Crystal; Symmetry; System; experiment; Functional; Remark; Result
LiBGeO4; I-4; -; -; DFT (r2SCAN); -; formation energy from the elements -2.26 eV/atom
NaLiS2; P63/mmc; +2.25% biaxial strain parallel to (0001), zero out-of-plane strain; -; DFT (LDA); -; electron effective mass 0.37 m0
NiAsP3; P-1; -; -; DFT (PBE); -; "unit-cell edge length a 5.549 Å; cell length b 5.734 Å; lattice constant c 5.795 Å"
Si2CGe; P3m1; [0001] axis strained uniaxially by -2.4%; -; PET-OMat-S (machine-learned potential); -; volume per atom 15.2 Å³ per atom
Zr2CSn MAX phase; -; -; -; DFT (PBEsol); -; volume per atom 17.6 Å³ per atom
Ga3P2As; P3m1; -; -; DFT (PBEsol); -; volume per atom 20.9 Å³ per atom
In4ScSbAs5N; P3m1; -; -; hybrid DFT (HSE06); -; computed band gap 0.00 eV
Rb3TaO8; I-42m; [100] axis strained uniaxially by +2.4%; -; HSE06@PBE; -; computed direct gap E_g,dir 6.048 eV
Ag2Li2Ta3NbO12; R3; +1.6% biaxial strain parallel to (0001), zero out-of-plane strain; -; DFT (PBE); -; computed direct gap E_g,dir 2.127 eV
FeYAsS; P4/nmm; FM spin arrangement; -; PW91; doubtful: it includes the strain energy of another functional's geometry; formation energy from the elements -0.94 eV/atom
PtZnSn8; C222; -; -; DFT (PBE); -; volume per atom 25.6 Å³ per atom
TiNiAl; Amm2; +2% uniaxial strain along [010]; -; MEAM (force field); -; "ΔE vs. the undeformed cell 2.379 meV atom⁻¹; stress along the uniaxial loading direction (positive for tension) 2.795 GPa"
Fe2CoNi; P-6m2; +2% biaxial strain in the (11-20) plane; -; DFT (PBEsol); -; net spin moment 1.70 μ_B/atom
Si2GeO6; C2; ε_biax = +1.6% in the (010) plane; -; DFT (PBE); -; "ΔE vs. the undeformed cell 2.198 meV atom⁻¹; mean in-plane stress σ_∥ (positive = tensile) 1.590 GPa"
In2SbAlAs4; P3m1; -; -; PET-OMat-S (machine-learned potential); -; formation energy from the elements -0.09 eV/atom
HfTi2V2N5; Immm; -; -; DFT (PBE); -; average DOS within approximately ±0.2 eV of the Fermi level 0.636 states/eV per atom
Y6ScInN8; P2/m; ε_biax = +1% in the (001) plane; -; PBE+rVV10L; -; directional harmonic mean hole mass ⟨1/m_h*⟩⁻¹ 0.430 m0
TiMo7; C2/m; -; -; DFT (PBE); -; computed band gap 0.00 eV
half-Heusler NiMnSb; F-43m; -; -; CHGNet 0.3.0 (machine-learned potential); -; B_0 89 GPa
Li2TaNbO6; R-3; -; -; DFT (PBE); -; "unit-cell edge length a 5.210 Å; lattice constant c 13.85 Å; volumetric mass density 5.870 g/cm^3; mean nearest-neighbour distance 1.998 Å"
CsCl-type CoFe; -; -; saturation moment per atom = 2.5 μB (ordered CsCl type, 298 K, atomically ordered, approximate value); DFT (PBEsol); -; net spin moment 2.26 μ_B/atom
Si7C4Ge3; R3m; P = 3 GPa; -; rSCAN; -; computed band gap 0.00 eV
SrBi; Cmcm; -; -; WC; -; "average DOS within approximately ±0.2 eV of the Fermi level 0.742 states/eV per atom; avg. Fermi velocity v_F 4.225 10⁵ m/s"
SnP5; -; sheet; -; DFT (r2SCAN); -; WF 4.96 eV
ScAlNb2O8; Cm; -; -; MACE-MPA-0 (machine-learned potential); -; B_0 151 GPa
ScAuGa; P63mc; -1.6% biaxial strain in the (0001) plane; -; DFT (PBE); -; "average DOS within approximately ±0.2 eV of the Fermi level 0.690 states/eV per atom; ΔE vs. the undeformed cell 7.018 meV atom⁻¹; mean in-plane stress σ_∥ (positive = tensile) -3.787 GPa"
TaPt2Si3; Pmc21; -; -; PET-OMat-S (machine-learned potential); -; formation energy from the elements -0.59 eV/atom
InAl2As2P; P3m1; -; -; r2SCAN+SOC; -; computed band gap 1.76 eV
LaCrO3 (lanthanum chromite); Pnma; FM spin arrangement; LaCrO3 (Pnma): ordered moment = 2.8 μB (powder, for Cr, neutron diffraction); hybrid DFT (HSE06); -; maximum local spin moment 2.450 μ_B
Cu2Pt; Immm; -; -; DFT (PBEsol); -; "volumetric mass density 14.02 g/cm^3; mean nearest-neighbour distance 2.590 Å; unit-cell edge length a 2.692 Å; cell length b 3.602 Å; lattice constant c 7.871 Å; mean bond length between the Cu site and its 12 nearest neighbours 2.620 Å"
Ga5AlSb6; P3m1; at 1.5 GPa; -; r2SCAN+rVV10; -; directional harmonic mean hole mass ⟨1/m_h*⟩⁻¹ 0.091 m0
YSbTe4; P-6m2; P = 1.5 GPa; -; DFT (PBE); -; "unit-cell edge length a 4.283 Å; lattice constant c 12.34 Å; volumetric mass density 6.111 g/cm^3; mean nearest-neighbour distance 3.070 Å"